Computed values

MoCoSi [F-43m]
functional: BLYP
maximum local spin moment: 0.464 μ_B

manganese(II) pyrovanadate [C2/m]
functional: r²SCAN+rVV10
maximum local spin moment: 3.828 μ_B
measured: Mn2V2O7 (alpha, triclinic, P-1): ordered moment = 5.19 μB (single crystal, for Mn, 4 K, single-crystal neutron diffraction refinement)